Calculated properties

formula, symmetry, case, measured, theory, remark, result
1T-HfSe2, -, -, -, DFT (LDA), without LO-TO splitting, highest Γ-point phonon frequency 221 cm-1
YAuAl, F-43m, -, -, MACE-MPA-0 (machine-learned potential), -, K0 64 GPa
cubic LaCoO3, Pm-3m, at 5 GPa, LaCoO3 (Pm-3m) at ambient pressure: volume 11.15 Å³/atom (diffraction), MACE-MPA-0 (machine-learned potential), -, volume per atom 11 A^3/atom
Ge3NbTa2, #164, -, -, rSCAN, -, formation energy from the elements 0.0 eV per atom
Ge2Si2Ti3Zr, #6, -, -, DFT-PBEsol, -, formation energy from the elements -0.8 eV per atom
AuCr2GaO4, #12, -, -, DFT-PBEsol, not the ground state, net spin moment 0.7 Bohr magnetons per atom
WTaO4, P-6m2, -, -, PBE+U, -, DOS within ~0.2 eV of EF 0.495 states/eV per atom
AuBiCl4, C2/m, -, -, optB88-vdW, without LO-TO splitting, highest Γ-point phonon frequency 228 cm-1